First-principles data

Q: What does PET-MAD-S 1.6+D3(BJ) (machine-learned potential) give for the scandium gallium aluminum nitride Sc4Ga3AlN8 (space group Cm)?
A: The average volume per atom is 10.1 A^3/atom.

Task: estimate the PBE result for the Pd-Al compound Pd2Al (space group Pnma).
Answer: average volume per atom 14.8 A^3/atom

In experiments on ZnO (P63mc), the volume is 11.90 Å³/atom (298 K, diffraction).
Q: What does PBEsol+U give for B3 zinc oxide?
A: The average volume per atom is 11.9 A^3/atom.

Experiment gives AgP2BiSe6 (R-3) a volume of 25.30 Å³/atom (293 K, diffraction).
Task: estimate the PBE+D3(BJ) result for AgP2BiSe6 (space group R-3).
Answer: average volume per atom 24.7 A^3/atom

Q: What does PET-OMat-S (machine-learned potential) give for the Ti-Mn-Os compound Ti2MnOs (space group Fm-3m)?
A: The average volume per atom is 14.1 A^3/atom.

Task: estimate the LDA result for ScGa2Al3N6 (space group C2/m).
Answer: average volume per atom 8.9 A^3/atom

Experimentally, ZnCO3 (R-3c) has a volume of 9.39 Å³/atom (diffraction).
Task: estimate the PBE+D3(BJ) result for smithsonite (zinc carbonate).
Answer: average volume per atom 9.6 A^3/atom

When Mg3Ru2 (P4132) is measured, the volume is 16.68 Å³/atom (293 K, diffraction).
Task: estimate the MACE-MPA-0 (machine-learned potential) result for the Mg-Ru compound Mg3Ru2 (space group P4132).
Answer: average volume per atom 16.9 A^3/atom

Task: estimate the PBE result for cesium strontium fluoride (space group Pm-3m).
Answer: average volume per atom 22.5 A^3/atom

Task: estimate the r²SCAN+rVV10 result for SrPbMgMoO6 (space group I-4).
Answer: average volume per atom 12.3 A^3/atom

Measurements on SiO2 (P3121) find a volume of 12.58 Å³/atom (diffraction).
Q: What does PBEsol give for alpha-quartz SiO2 (space group P3121)?
A: The average volume per atom is 12.5 A^3/atom.

Task: estimate the PET-OMAD-S (machine-learned potential) result for NbW2Si6 (space group Fmmm).
Answer: average volume per atom 13.7 A^3/atom

Task: estimate the PET-OMat-S (machine-learned potential) result for the W-Ta-Mo compound W4TaMo3 (space group Pm).
Answer: average volume per atom 16.5 A^3/atom

Task: estimate the PBE result for the barium strontium titanium oxide BaSr2Ti3O9 (space group P-3m1).
Answer: average volume per atom 12.5 A^3/atom

Task: estimate the CHGNet 0.3.0 (machine-learned potential) result for Mn2CoNi (space group P4/mmm).
Answer: average volume per atom 12.1 A^3/atom

Task: estimate the PBEsol result for the indium scandium oxide InScO3 (space group C2/m).
Answer: average volume per atom 12.6 A^3/atom

Q: What does LDA give for 3R-MoSSe?
A: The average volume per atom is 18.1 A^3/atom.

Task: estimate the MACE-MPA-0 (machine-learned potential) result for the molybdenum iron boride MoFeB (space group P-62m).
Answer: average volume per atom 10.2 A^3/atom

Q: What does GFN1-xTB (tight binding) give for Al6P2As3Sb (space group Cm)?
A: The average volume per atom is 22.0 A^3/atom.

Q: What does PBEsol give for the iron vanadium silicide FeVSi2 (space group P21)?
A: The average volume per atom is 11.8 A^3/atom.

Task: estimate the MACE-MPA-0 (machine-learned potential) result for CdMg5O6 (space group R3).
Answer: average volume per atom 12.8 A^3/atom

Experiment gives Ti (P63/mmc) a volume of 17.66 Å³/atom (diffraction).
Task: estimate the PBE result for titanium (space group Cmcm).
Answer: average volume per atom 17.3 A^3/atom

As measured, GdAlO3 (Pnma) has a volume of 10.38 Å³/atom (295 K, diffraction).
Task: estimate the MACE-MPA-0 (machine-learned potential) result for gadolinium aluminate (space group R-3c).
Answer: average volume per atom 10.5 A^3/atom

Q: What does PBE give for CsRb5O2Br2 (space group I4/mmm)?
A: The average volume per atom is 35.7 A^3/atom.

Q: What does PET-OMAD-S (machine-learned potential) give for the scandium indium nitride Sc4InN5 (space group I4/mmm)?
A: The average volume per atom is 11.4 A^3/atom.

Experiment gives SiSe2 (Ibam) a volume of 28.28 Å³/atom (diffraction).
Q: What does PET-OMat-S (machine-learned potential) give for silicon diselenide (space group I-42d)?
A: The average volume per atom is 27.8 A^3/atom.

Task: estimate the PBEsol result for Sr3CaAs2H2 (space group Fmmm).
Answer: average volume per atom 24.5 A^3/atom

Measurements on Bi (R-3m) find a volume of 34.99 Å³/atom (4 K, diffraction).
Q: What does LDA give for rhombohedral Bi (space group R-3m)?
A: The average volume per atom is 34.0 A^3/atom.

Task: estimate the PBEsol result for K2NaN9 (space group C2/m).
Answer: average volume per atom 18.0 A^3/atom

In the lab, C (Fd-3m) shows a volume of 5.67 Å³/atom (323 K, diffraction).
Q: What does PBE give for C (space group Fd-3m)?
A: The average volume per atom is 5.7 A^3/atom.

Q: What does optB86b-vdW give for Tl3AsSe4 (space group I-43m)?
A: The average volume per atom is 29.7 A^3/atom.

When AlAs (F-43m) is measured, the volume is 22.67 Å³/atom (diffraction).
Task: estimate the PBE result for wurtzite aluminum arsenide.
Answer: average volume per atom 23.5 A^3/atom